First-principles data

compound	space group	theory	theoretical band gap with spin-orbit coupling [eV]	measured
Y3Hf3Rh9Si2	P-62m, No. 189	r2SCAN	0.00	-
Tl2MnI2Br4	C2/m, No. 12	r2SCAN+U+rVV10	0.00	-
PtBi2S	R-3m, No. 166	HSE06	0.00	-
Ti2SnP	R3m, No. 160	r2SCAN	0.00	-
UHg2	P6/mmm, No. 191	r2SCAN	0.00	-
TaCoB4	P6/mmm, No. 191	r2SCAN	0.00	-
V3Sb2	C2/m, No. 12	r2SCAN	0.00	V3Sb2 (R-3m): band gap = 0 eV (a metal, no gap)
Yb2Pd2Cd	P4/mbm	r2SCAN	0.00	-
SrY3Pt8	P3m1, No. 156	r2SCAN	0.00	-
ScTi3Sb2	I4mm, No. 107	r2SCAN	0.00	-
Rb4KTl3Br8	R-3m, No. 166	HSE06	4.15	-
La3Ag3Au	Imm2, No. 44	r2SCAN	0.00	-
ScHf4Zr3N8	R-3m, No. 166	r2SCAN	0.00	-
La5Sb4As	I4/mmm, No. 139	HSE06	0.00	-
La8BiSb5	I-4, No. 82	r2SCAN+rVV10	0.00	-
Hf2Pd2Ag2InAl	P-4m2	r2SCAN	0.00	-
Rb3Np2HfS6	C2/m	r2SCAN+rVV10	0.00	-
Y2Rh3Pt	R-3m	r2SCAN	0.00	-
Y2MgAu3Al4	P-4m2, No. 115	r2SCAN	0.00	-
Th2Os2Si2C	C2/m	r2SCAN	0.00	-
GaPo	P-6m2, No. 187	r2SCAN+rVV10	0.00	-
Ta4GaAl	P4/mcc, No. 124	r2SCAN	0.00	-
BaAg2TeSe4	I222	r2SCAN+rVV10	0.00	-
Ba2LaIn2Bi4	C2/m, No. 12	r2SCAN+rVV10	0.00	-
Y2ZrIr4Ga3	P-4m2, No. 115	r2SCAN	0.00	-
Ba4InI2Br	P2/m, No. 10	HSE06	0.00	-
Zr6AuC4	Cmcm	r2SCAN	0.00	-
Ba3RhBi	Pm-3m, No. 221	HSE06	0.00	-
Nb2IrB2	P4/mbm, No. 127	r2SCAN	0.00	-
CaHf15O31	P1, No. 1	HSE06	5.00	-
YIrIn5	P4/mmm, No. 123	r2SCAN	0.00	-
LaAg3Au	P21/m	r2SCAN	0.00	-